PtMgSr₃O₆ [R-3c] / LDA / lattice constant a 9.477 Å / lattice constant c 11.01 Å / density 6.726 g/cm³ / mean distance to the nearest neighbour 2.136 Å / shortest distance from Mg to its first shell of neighbours 2.139 Å / longest distance from Mg to its first shell of neighbours 2.139 Å [experimental value: a = 9.643, c = 11.111 Å (293 K, diffraction)]
BaSnP2O8 [C2/m], +2.4% uniaxial strain along [001] / GGA-PBEsol / longest distance from Sn to its first shell of neighbours 2.067 Å / mean transverse strain -0.440 %
MgCr2O4 [Cmc21] / CHGNet 0.3.0 (machine-learned potential) / volume 9.9 Å³/atom [experimental value: MgCr2O4 (Fd-3m): volume 10.33 Å³/atom (diffraction)]
Al₃Ga₂InN₆ [P3m1], -2.4% (10-10) biaxial strain / PBE0 / calculated band gap 3.23 eV